DFT results

[r2SCAN] BaSi6N8O in Imm2, at 6 GPa: lattice constant a = 8.013 Å, lattice constant b = 9.643 Å, lattice constant c = 4.786 Å, density = 3.896 g/cm³, mean distance to the nearest neighbour = 1.738 Å, shortest distance from Ba to its first shell of neighbours = 2.790 Å; vs lab value: BaSi6N8O (Imm2): a = 8.105, b = 9.678, c = 4.837 Å (single crystal, single-crystal X-ray diffraction, on the paper's own axes)
[HSE06] tetragonal HgPbSe2 in #115, biaxially strained by +3% in the (110) plane: lattice constant a = 4.522 Å, lattice constant c = 6.822 Å, density = 6.758 g/cm³, mean distance to the nearest neighbour = 2.773 Å, shortest distance from Se to its first shell of neighbours = 2.710 Å, longest distance from Se to its first shell of neighbours = 2.965 Å
[r2SCAN] trigonal InAl2N3 in #156, under uniaxial strain of -1.5% in the [0001] direction: lattice constant a = 3.237 Å, lattice constant c = 7.904 Å, density = 4.880 g/cm³, mean distance to the nearest neighbour = 1.907 Å, shortest distance from Al to its first shell of neighbours = 1.840 Å, longest distance from Al to its first shell of neighbours = 1.956 Å
[r2SCAN] cubic MgHfPd2 in #225, biaxially strained by +1% in the (111) plane: lattice constant a = 6.500 Å, density = 10.05 g/cm³, mean distance to the nearest neighbour = 2.775 Å, shortest distance from Mg to its first shell of neighbours = 2.773 Å, longest distance from Mg to its first shell of neighbours = 2.828 Å, strain normal to the (111) plane = -0.935 %